First-principles data

DFT (PBE) gives orthorhombic ordered TiSe0.5S0.5 [Imm2] ((100) biaxial strain, ε = +0.75%) (remark: doubtful) a density of states within about 0.2 eV of the Fermi energy of 0.208 states/eV per atom.

DFT-LDA predicts that rhombohedral Ge2O6SnZr [R3m] ((10-10) biaxial strain, ε = -1%) has an electron band mass of 0.68 m0.

DFT (PBE) predicts that orthorhombic IrPtSi2 [Pmn21] has a cell volume per atom of 14.9 Å^3/atom.

PET-OMat-S (machine-learned potential) gives rhombohedral ordered PbS0.4Se0.6 [R-3m] a wavenumber of the lowest-lying optical phonon at the Brillouin zone centre (negative if imaginary) of 26.99 1/cm.

DFT (PBEsol) predicts that α-Ti [P63/mmc] has a density of states within about 0.2 eV of the Fermi energy of 1.058 states/eV per atom, an intraband plasma frequency ω_p (isotropic average) of 3.940 eV, a bare in-plane plasma frequency ω_p,ab of 3.910 eV, a ħω_p,c of 3.998 eV, a direction-averaged ρλ of 11.37 10⁻¹⁶ Ω m² and a product of resistivity and electron mean free path in the ab plane of 12.35 10⁻¹⁶ Ω m². When it is measured, the plasma energy is 2.52 eV (Drude fit by eye to infrared optical constants).

r2SCAN meta-GGA predicts that tetragonal Al3As2Sb [I-4m2] (+1.5% axial strain in the [001] direction) has an electron band mass of 0.33 m0.

PET-OMat-S (machine-learned potential) gives triclinic ordered In0.25Ga0.5Al0.25Sb [P1] (P1-ordered, unlike-pair fraction 80%) a ΔH_f of -0.13 eV per atom.

DFT-LDA predicts that monoclinic Pb6SSe2Te3 [C2/m] has a calculated minimum direct energy gap of 0.524 eV.

PBE0@PBE predicts that Sr2MgTeO6 [C2/m] has a calculated minimum direct energy gap of 5.151 eV.

r2SCAN meta-GGA gives In2NiAg [F-43m] a density of states within about 0.2 eV of the Fermi energy of 0.321 states/eV per atom and a ⟨v_F⟩ of 8.659 10⁵ m/s.

optB88-vdW gives Sb8Te3Se9 [Pm] a calculated band-gap energy of 0.53 eV.

HSE06 hybrid DFT predicts that a 2D sheet of ordered W0.5Mo0.5S0.5Te1.5 has a calculated minimum direct energy gap of 1.758 eV.